tetragonal ordered PbZr0.5Ti0.5O3 (I4mm) (ε_[001] = +2.4%, uniaxial) was studied in DFT-PBE, where its volume per atom equals 14 Å³ per atom. Within SevenNet-l3i5 (machine-learned potential), monoclinic Ti4Nb2C3N3 (Pm) ((001) biaxial strain, ε = -0.8%) is found to have a volume per atom of 10 Å³ per atom. In experiments on Fe (Im-3m), the volume is 11.77 Å³/atom (300 K, diffraction). Within DFT-r2SCAN, Fe (Im-3m) (remark: doubtful) is found to have a volume per atom of 12 Å³ per atom. Within PET-OMat-S (machine-learned potential), monoclinic ordered Hf0.5Ti0.5O2 (Pc) ((001) biaxial strain, ε = -2.4%) is found to have a volume per atom of 11 Å³ per atom.